Simulation summary

| formula | symmetry | case | method | remark | result | experiment |
|---|---|---|---|---|---|---|
| Mg4GeBr4 | P-43m | - | PBE | - | calculated bandgap 0.72 eV | - |
| Na3AsSe4 | P-421c | +1.5% biaxial strain in the (001) plane | PET-OMat-S (machine-learned potential) | - | atomic volume 26.4 Å³/atom | - |
| CoS (cobalt(II) sulfide) | P63/mmc | at 7.5 GPa | PBEsol | - | lattice parameter a 3.267 Å; unit-cell parameter c 4.992 Å; density ρ 6.548 g/cm3; average nearest-neighbor distance 2.262 Å; mean Co-site bond distance (CN = 6) 2.262 Å | CoS (NiAs type (B8), P63/mmc) at ambient pressure: a = 3.39, c = 5.19 Å; CoS (P63/mmc) at ambient pressure: density = 5.95 g/cm³ |
| RuCo2NiSi8 | R3m | - | SevenNet-0 (machine-learned potential) | - | GH 13.27 GPa; Hill-averaged Young's modulus 38.69 GPa; elastic modulus C11 171.2 GPa; elastic modulus C12 141.3 GPa; elastic modulus C13 143.7 GPa; elastic modulus C33 199.2 GPa | - |
| CoNiSi2 | P4/mmm | -3.6% biaxial strain in the (100) plane | PBEsol | - | atomic volume 10.6 Å³/atom | - |
| TaRuAlCo | Pmmm | - | LDA | - | total magnetic moment per atom 0.08 Bohr magnetons per atom | - |
| ZrGeO4 (zirconium germanate) | P21/m | - | SevenNet-l3i5 (machine-learned potential) | - | bulk modulus K 89 GPa | ZrGeO4 (I41/a): bulk modulus = 238 GPa (high-pressure angle-dispersive powder X-ray diffraction) |
| Ba3IrMn2O9 | R-3m | - | r2SCAN | - | total magnetic moment per atom 0.58 Bohr magnetons per atom | - |
| CsLiNb2O6 | R3m | - | PBE | - | atomic volume 14.3 Å³/atom | - |
| double perovskite Rb2AgSbCl6 | - | -2.4% biaxial strain in the (111) plane | PBE0@PBE | - | calculated bandgap 2.85 eV | - |
| SnGeSSe | Pmc21 | -2% biaxial strain in the (001) plane | HSE06@PBE | - | calculated bandgap 0.73 eV | - |
| MgCd2ZnO4 | P3m1 | - | PBEsol | without LO-TO splitting | maximum zone-center phonon frequency (no LO-TO splitting) 594 cm⁻¹ | - |
| BiSb3Te6 | - | sheet, +1.5% biaxial strain in its plane | HSE06 | - | calculated smallest direct gap 1.256 eV | - |
| RhCo | P-6m2 | -1% biaxial strain in the (0001) plane | PET-OMat-S (machine-learned potential) | - | atomic volume 12.5 Å³/atom | - |
| C54 TiSi2 | Fddd | at 3 GPa | r2SCAN | - | atomic volume 13.7 Å³/atom | TiSi2 (Fddd) at ambient pressure: volume = 14.14 Å³/atom (diffraction) |
| TaNbN2 | P3m1 | - | PBEsol | - | electronic density of states near the Fermi level (within about 0.2 eV) 0.249 states/eV per atom; average electron speed at the Fermi level 3.380 10⁵ m/s | - |
| brannerite-type ZnV2O6 | C2/m | at 8 GPa | HSE06 | - | calculated bandgap 3.41 eV | ZnV2O6 (C2/m) at ambient pressure: band gap = 2.09 eV (powder, diffuse reflectance) |
| GaAl3As3P | R3m | - | WC | - | calculated bandgap 1.16 eV | - |
| Tl2FBr | P4/mmm | - | PBEsol | - | atomic volume 30.1 Å³/atom | - |
| CuPt-ordered GaAlAs2 | R3m | +1% biaxial strain in the (0001) plane | GFN1-xTB (tight binding) | - | strain energy 1.696 meV per atom; avg. in-plane stress (+ = tension) 1.171 GPa | - |
| Cu2InSb | P4/mmm | on the lattice of Ag2InSb | PBEsol | - | average nearest-neighbor distance 3.059 Å; mean Cu-site bond distance (CN = 12) 3.085 Å | - |
| SnSi7 | P21/m | -1.6% uniaxial strain along [001] | GFN1-xTB (tight binding) | - | atomic volume 22.7 Å³/atom | - |
| AsSbSe2Te | P2/m | - | r²SCAN+D3(BJ) | - | GH 21.43 GPa; Hill-averaged Young's modulus 53.04 GPa; VRH Poisson's ratio 0.237 | - |
| GeSe (germanium selenide) | - | sheet, +2.4% uniaxial strain along a shortest lattice vector | PBEsol | - | lattice parameter a 4.033 Å; lattice constant b 3.994 Å; average nearest-neighbor distance 2.500 Å; height difference Δz between the highest and lowest atoms 2.651 Å; minimum first-shell distance around Ge 2.500 Å; longest Ge bond length in the first coordination shell 2.996 Å | - |